* SrP₃ (C2/m): r2SCAN+rVV10 atomic volume 21.9 A^3/atom
* β-Cd₃TeO₆: r2SCAN atomic volume 13.5 A^3/atom
* Pd₃Sn₂S₂ (R3̄m): r2SCAN atomic volume 19.4 A^3/atom
* KAgMgTe₂ (I4̄m2): r2SCAN+rVV10 atomic volume 30.2 A^3/atom
* Li₂Ca₃AgPb₃ (P6̄m2): r2SCAN atomic volume 25.9 A^3/atom
* NaAu(IO₃)₄ (P1): r2SCAN atomic volume 15.7 A^3/atom; vs experiment: volume = 15.52 Å³/atom (293 K, diffraction)
* CsSi₄(SeH)₃Se₇ (P1): r2SCAN+rVV10 atomic volume 28.5 A^3/atom
* LaHg3 (P63/mmc): r2SCAN atomic volume 26.0 A^3/atom
* BaTh₂Pd₃P₃ (P6̄m2): r2SCAN atomic volume 21.7 A^3/atom
* C2H5O2N (P32): vdW-DF2 atomic volume 8.2 A^3/atom; vs experiment: volume = 7.78 Å³/atom (153 K, diffraction)
* Cs₂Pb₂O₃ (I2₁3): r2SCAN atomic volume 27.1 A^3/atom
* MgZrGa₂ (P4/mmm): PBEsol atomic volume 17.5 A^3/atom